CdF2 (P42/mnm); DFT (PBEsol) (remark: without LO-TO splitting); highest-frequency Γ mode without LO–TO splitting 453 1/cm [experimental value: CdF2 (Fm-3m): highest zone-centre phonon 315 cm⁻¹ (300 K, Raman scattering)]
SnGeSi₄ (I4̄m2), under biaxial strain of +1.5% in the (001) plane; GFN1-xTB (tight binding); average volume per atom 24 Å^3/atom
NbWCN (P3m1); DFT-LDA; mean density of states in a window of roughly ±0.2 eV centred on EF 0.144 states/eV per atom
A15 V₃Sb (Pm3̄n); DFT (PBE); average volume per atom 15 Å^3/atom [experimental value: volume 15.07 Å³/atom (diffraction)]
LiF (Fm-3m), +1% uniaxial strain along [001]; GW (G0W0@PBE); theoretical energy gap 13.5 eV [experimental value: unstrained LiF (NaCl structure, Fm-3m): band gap 13.6 eV]
YAgSn (P6₃mc); DFT (PBE); mean density of states in a window of roughly ±0.2 eV centred on EF 0.167 states/eV per atom
CaMg₂Bi₂ (P3̄m1), external pressure of 1 GPa; WC; theoretical minimum direct band gap 0.615 eV
AlAs (aluminum arsenide), under uniaxial strain of -3% in the [111] direction, other dimensions fixed; DFT (PBEsol); electron band mass 0.31 m₀ [experimental value: unstrained AlAs (zincblende, F-43m): electron mass 0.35 m_e (X minimum)]
Mo₃Ag (Pm3̄n); DFT (r2SCAN); incompressibility 238 GPa
InAlN₂ (R3̄m), [11̄00], [0001] shear strain component = +1.12%; DFT (PBEsol); incompressibility 215 GPa
BaAlGeH (P3m1); DFT (PBEsol); lowest zone-centre optic mode frequency (negative when imaginary) 108.8 1/cm
B1 lead(II) telluride, +1.5% biaxial strain in (001), no Poisson relaxation; DFT (PBEsol); average nearest-neighbor distance 3.222 Å; distance from tellurium to the closest atom in its first coordination shell 3.222 Å; largest Te–ligand distance in the first coordination shell 3.270 Å
BaAlSiH (P3m1); DFT (PBEsol); incompressibility 53 GPa
TaMoCN (P3m1); DFT (r2SCAN); average volume per atom 11 Å^3/atom
Nb2AlC MAX phase (P63/mmc), -1.5% biaxial strain in the (10-10) plane; DFT (PBEsol); λe-ph 0.333; mean free path of electrons at 300 K 9.676 nm
Ga₂ScInN₄ (P4mm); DFT (PBEsol); lowest zone-centre optic mode frequency (negative when imaginary) -153.2 1/cm
LuAuSn (P63mc); DFT (r2SCAN); average volume per atom 23 Å^3/atom [experimental value: LuAuSn (F-43m): volume 23.58 Å³/atom (diffraction)]
half-Heusler ScAuSn; PET-OMAD-S (machine-learned potential); average volume per atom 22 Å^3/atom [experimental value: volume 22.04 Å³/atom (diffraction)]
Pb₄TeSe₃ (Pm3̄m); DFT (PBEsol); G_VRH 28.31 GPa; E_Hill 71.65 GPa; maximum zone-centre vibrational frequency of the computational cell 105.0 1/cm; energy relative to the composition-weighted average of PbSe and PbTe in their Fm3̄m forms 26.55 meV atom⁻¹; ν (Hill average) 0.266; isotropic aggregate VP 3.265 km s⁻¹
L12 scandium trialuminide (Pm3̄m), +2.4% biaxial strain in (111), no Poisson relaxation; WC; mean density of states in a window of roughly ±0.2 eV centred on EF 0.354 states/eV per atom; mean Fermi velocity ⟨vF⟩ 6.662 10⁵ m/s
Sc₂AsP (P4/mmm); DFT-LDA; incompressibility 104 GPa
cubic rubidium sulphide, external pressure of 6 GPa; PET-MAD-S 1.6+D3(BJ) (machine-learned potential); average lattice thermal conductivity at 300 K 3.830 W/mK; κl,avg (300 K, no isotope scattering) 3.865 W/mK
hcp Sc (P63/mmc); DFT (PBEsol); C13 29.74 GPa; C33 106.1 GPa; C44 32.36 GPa; orientationally averaged unscreened plasma frequency 3.946 eV; ħω_p,ab 3.220 eV; c-axis unscreened plasma energy 5.096 eV [experimental value: C13 29.4 GPa (α, close-packed hexagonal, single crystal, 300 K), C33 106.9 GPa (hcp, single crystal, 298 K), C44 27.7 GPa (α, hcp, 300 K)]
cubic BAs (F-43m); DFT (PBEsol) (remark: doubtful); mass density 5.232 g cm⁻³ [experimental value: density 5.22 g/cm³]